compound	symmetry	system	expt.	theory	remark	ΔH_f [eV per atom]
cubic perovskite CdTiO3	Pm-3m, no. 221	-	CdTiO3 (R-3): formation enthalpy -1231 kJ/mol, or -2.551 eV/atom (298 K, Barin's thermochemical tables)	DFT-PBEsol	-	-2.17
Ag2InAlO4	P1, no. 1	-	-	PBEsol+D3(BJ)	doubtful: it includes the strain energy of another functional's geometry	-1.48
In3GaAsSb3	Amm2, no. 38	-	-	rSCAN	doubtful: it includes the strain energy of another functional's geometry	-0.26
TiTaAl4	Imma, no. 74	-	-	SevenNet-0 (machine-learned potential)	-	-0.41
PbSnSSe	P4/mmm	-	-	DFT (LDA)	-	-0.51
MgInP2C2	Pmm2	-	-	DFT-PBEsol	-	0.35
double perovskite Ca2MnReO6	-	-	-	PBE+U	-	-2.67
NbWO4	I-4m2, no. 119	-	-	DFT-PBE	-	-2.16
MnCoNi6	C2/m, no. 12	-	-	MACE-MPA-0 (machine-learned potential)	-	-0.04
SrCuF3	P2/m	-	-	DFT-PBE	-	-2.62
CaHfAs2	R-3m	-	-	rev-vdW-DF2	-	-1.20
TaNb3As2P2	Cm, no. 8	-	-	PW91	doubtful: it includes the strain energy of another functional's geometry	-0.81
TaNbO4	P21/c, no. 14	-	-	SevenNet-l3i5 (machine-learned potential)	-	-2.51
Cr3P	I-42m, no. 121	-	Cr3P (I-4): formation enthalpy -184.2 kJ/mol, or -0.4774 eV/atom (powder, 298.15 K, Knudsen effusion and DSC)	DFT-PBE	-	-0.34
CuInS2	P3m1, no. 156	-	CuInS2 (I-42d): formation enthalpy -221.7 kJ/mol	PET-MAD-S 1.6 (machine-learned potential)	-	-0.58
AlB2-type YB2	-	-	-	DFT-PBEsol	-	-0.63
La6AlPb	P4/mmm, no. 123	-	-	PET-OMat-S (machine-learned potential)	-	-0.28
Pt2GeSi	P4/mmm	-	-	DFT-PBEsol	-	-0.21
Pb2ZrTiO6	P4/mmm	started as Cmmm	-	DFT-PBE	-	-2.34
MgZnCu	Imma	-	-	DFT (LDA)	-	-0.22
Al3NP2	P3m1, no. 156	-	-	DFT (r2SCAN)	-	-0.73
W2MoGeSi5	Cm, no. 8	-	-	DFT-PBE	-	-0.31
Ba2ZrTiO6	Fm-3m	-	-	DFT (LDA)	-	-3.59
Pt2Ni2GeSi3	Pm	-	-	DFT-PBEsol	-	-0.60